Calculated properties

* D022 NbPd3 [I4/mmm, tetragonal]: r2SCAN atomic volume 15.3 Å^3/atom [expt.: volume = 14.90 Å³/atom (diffraction)]
* ilmenite-type LiTaO3: PBEsol atomic volume 11.1 Å^3/atom [expt.: LiTaO3 (R3c): volume = 10.56 Å³/atom (diffraction)]
* NaCl-type SrO: LDA atomic volume 16.2 Å^3/atom [expt.: volume = 17.19 Å³/atom (298 K, diffraction)]
* α-Ca: PBEsol atomic volume 40.6 Å^3/atom [expt.: volume = 43.63 Å³/atom (299 K, diffraction)]
* PdFePtNi [Pmmm, orthorhombic]: PBE atomic volume 13.7 Å^3/atom
* TlAlH4 [I4/mcm, tetragonal], (001) biaxial strain, ε = +1.5%: PBE atomic volume 12.4 Å^3/atom
* PtNiSi4 [R-3m], at 2 GPa: PET-OMat-S (machine-learned potential) atomic volume 14.7 Å^3/atom
* TaIrSi [Pnma]: PET-OMat-S (machine-learned potential) atomic volume 14.9 Å^3/atom [expt.: volume = 14.64 Å³/atom (diffraction)]
* forsterite (Mg2SiO4) [Pnma, orthorhombic], at 7.5 GPa: r2SCAN atomic volume 9.8 Å^3/atom [expt.: Mg2SiO4 (Pnma) at ambient pressure: volume = 10.34 Å³/atom (diffraction)]
* YNbO4 [P21, monoclinic], (001) biaxial strain, ε = -3%: r2SCAN atomic volume 11.6 Å^3/atom [expt.: unstrained YNbO4 (C2/c): volume = 12.22 Å³/atom (diffraction)]
* Au2CuInSn4 [Pmn21, orthorhombic]: PBEsol atomic volume 22.9 Å^3/atom
* CuPTe2 [R-3m]: PBEsol atomic volume 20.9 Å^3/atom
* MgGeSn2O6 [R3, rhombohedral]: PBE atomic volume 12.7 Å^3/atom
* PbMg2I6 [R3m, rhombohedral]: PET-MAD-S 1.6+D3(BJ) (machine-learned potential) atomic volume 36.4 Å^3/atom
* BC2As [Pmm2, orthorhombic]: PBEsol atomic volume 9.2 Å^3/atom
* gamma-CuCl: rSCAN atomic volume 19.2 Å^3/atom [expt.: volume = 19.90 Å³/atom (diffraction)]